Computed values

NaF (P63/mmc) by r2SCAN => calculated E_g (direct) 6.385 eV [measured: NaF (Fm-3m): band gap = 11.9 eV]
monoclinic BF2 (#14) by r²SCAN+D3(BJ) => calculated E_g (direct) 5.578 eV
trigonal ordered Mg0.5Zn0.5O (#156) by M06-2X => calculated E_g (direct) 6.847 eV [measured: Mg0.5Zn0.5O (alloy, P63mc): band gap = 4.5 eV (film)]
orthorhombic MgSiAsP (#24) by PBEsol => calculated E_g (direct) 1.089 eV
monoclinic PbGeSi6 (#8) by HSE06 => calculated E_g (direct) 0.797 eV
cubic LaAlO3 by evGW@r²SCAN => calculated E_g (direct) 5.992 eV [measured: LaAlO3 (perovskite, R-3c): band gap = 5.6 eV]
K4AgCl5 (R-3m) by PBEsol0 => calculated E_g (direct) 5.096 eV, polycrystalline shear modulus in the Voigt-Reuss-Hill approximation 7.55 GPa, Hill-averaged Young's modulus 20.50 GPa, elastic constant C11 30.91 GPa, elastic constant C12 22.86 GPa, elastic constant C13 18.69 GPa
hexagonal HfSiC2 (#186) by LDA => calculated E_g (direct) 1.026 eV
Si3Ge2Sn (I-4m2), +2.4% uniaxial strain along [001] by HSE06 => calculated E_g (direct) 0.869 eV
Li3Ag2AuF6 (C2/m) by HISS+SOC => calculated E_g (direct) 4.046 eV, polycrystalline shear modulus in the Voigt-Reuss-Hill approximation 16.92 GPa, Hill-averaged Young's modulus 45.97 GPa, polycrystalline Poisson's ratio ν (Hill average) 0.358, longitudinal acoustic velocity (polycrystalline average) 3.530 km/s, transverse elastic wave velocity in the polycrystal 1.659 km/s
monoclinic SnFBr (#12), at 8 GPa by DD-PBE0 => calculated E_g (direct) 2.913 eV
orthorhombic B5N3PAs (#44), +4.5% biaxial strain in (100), no Poisson relaxation by B3PW91 => calculated E_g (direct) 1.712 eV
hexagonal ordered GaSe0.75S0.25 (#186), +1.2% equibiaxial strain in (0001) by DD-r²SCANH => calculated E_g (direct) 2.040 eV
GeGa2O4 (Ama2), +2% biaxial strain in the (010) plane by HSE12 => calculated E_g (direct) 5.032 eV
hexagonal BP (#187), uniaxial strain ∥ [1-100]: -3% by LMBJ => calculated E_g (direct) 1.113 eV [measured: BP (F-43m): smallest direct gap = 4.25 eV (film, photo- and electroreflectance)]
RbBaCO3F (P-6m2) by HISS+SOC => calculated E_g (direct) 6.620 eV
3R-CuAlO2, +3% equibiaxial strain in (10-10) by HISS => calculated E_g (direct) 4.665 eV
rhombohedral Li3MoO3F3 (#146), +1% equibiaxial strain in (0001) by LDA => calculated E_g (direct) 4.134 eV
cubic Be4Se3O (#215) by PBEsol => calculated E_g (direct) 1.561 eV
rhombohedral Zn2ScGa3O8 (#166), cell parameters taken from Zn2AlGa3O8 by GW (G₀W₀@r²SCAN) => calculated E_g (direct) 5.239 eV
trigonal GaSc2In3N6 (#156) by DSH => calculated E_g (direct) 2.567 eV
tetragonal Ag2HgGeTe4 (#82), +1.5% biaxial strain in (001), no Poisson relaxation by HSE06 => calculated E_g (direct) 0.517 eV, E(ε) − E(0) 3.637 meV per atom, average of the two in-plane principal stresses (tension taken as positive) 1.216 GPa
triclinic GaB4As3PSb (#1), uniaxial strain ∥ [100]: -2.4% by HSE06 => calculated E_g (direct) 2.577 eV
monoclinic Mg4TaPN6 (#8) by HSE06 => calculated E_g (direct) 3.917 eV, harmonic average of the effective mass of holes over crystal directions 1.699 m0